First-principles data

Formula & Space group & Method & Calculated band gap [eV] & observed \\
\hline
Sr$_2$ZnRhO$_6$ & R$\bar{3}$ & HSE06 hybrid DFT & 1.17 & - \\
RbBaYCl$_6$ & P$\bar{3}$1c & HSE06 hybrid DFT & 6.65 & - \\
BiPtScO$_6$ & P4$_2$nm & HSE06 hybrid DFT & 1.42 & - \\
RbAm2F8 & C2/m & r2SCAN meta-GGA & 0.00 & - \\
Na$_2$Cu$_2$ThSe$_4$ & C2/m & HSE06 hybrid DFT & 1.50 & - \\
KGaO$_2$ & Pbca & HSE06 hybrid DFT & 4.98 & - \\
Ag$_2$CuNpO$_6$ & C2/m & HSE06 hybrid DFT & 0.65 & - \\
EuCmO$_4$ & R$\bar{3}$m & HSE06 hybrid DFT & 0.00 & - \\
C$_{14}$H$_{14}$F$_2$N$_2$NiO$_{10}$S$_2$ & P$\bar{1}$ & HSE06 hybrid DFT & 4.30 & - \\
La$_2$Ir$_3$AgSn$_4$ & P$\bar{4}$m2 & r2SCAN meta-GGA & 0.00 & - \\
C$_{17}$H$_{18}$O$_2$ & P2$_1$ & r²SCAN+rVV10 & 3.24 & - \\
Cs$_3$Tl$_2$I$_3$Br$_2$ & I4/mmm & HSE06 hybrid DFT & 3.68 & - \\
SrNi5Ge3 & Cmcm & r2SCAN meta-GGA & 0.00 & - \\
Ru$_2$ZrSn & P4/mmm & HSE06 hybrid DFT & 0.00 & - \\
Ca$_2$MgAu$_2$In$_3$ & Cm & r2SCAN meta-GGA & 0.00 & - \\
AgCrI$_4$ & C2/m & HSE06 hybrid DFT & 0.70 & - \\
Y$_6$Rh$_5$Ir & Cmmm & r2SCAN meta-GGA & 0.00 & - \\
RhHf$_3$S$_6$ & R$\bar{3}$ & HSE06 hybrid DFT & 0.00 & - \\
NaEuP$_4$O$_{12}$ & P2$_1$/c & HSE06 hybrid DFT & 3.60 & - \\
CrPd5Au6 & Immm & HSE06 hybrid DFT & 0.00 & - \\
SrPdAu$_4$ & P$\bar{6}$m2 & HSE06 hybrid DFT & 0.00 & - \\
Pt$_2$SbTe$_3$ & P$\bar{3}$m1 & r²SCAN+rVV10 & 0.00 & - \\
HfO2 & Pca21 & GW (G0W0@r²SCAN) & 6.52 & HfO2 (monoclinic, P21/c): band gap = 5.7 eV \\
Ba4OCl6 & P63mc & HSE06 hybrid DFT & 5.96 & - \\
VS$_2$F$_5$ & P1 & HSE06 hybrid DFT & 0.85 & - \\
β′-MoO$_3$ & - & HSE06 hybrid DFT & 2.83 & MoO3 (Pnma): band gap = 2.9 eV \\
CsKPuF$_6$ & P$\bar{3}$1c & HSE06 hybrid DFT & 4.00 & - \\
Cs2Pt3Po4 & Fmmm & HSE06 hybrid DFT & 1.05 & - \\
K$_4$InCl$_5$ & C2/m & HSE06 hybrid DFT & 4.47 & - \\
PS2 & C2 & HSE06 hybrid DFT & 2.75 & - \\
PbPuV2O8 & C2/m & HSE06 hybrid DFT & 2.81 & - \\
BiSiTe$_3$ & P$\bar{3}$1m & GW (G0W0@r²SCAN) & 1.35 & BiSiTe3 (R-3): band gap = 0.25 eV (infrared absorption edge) \\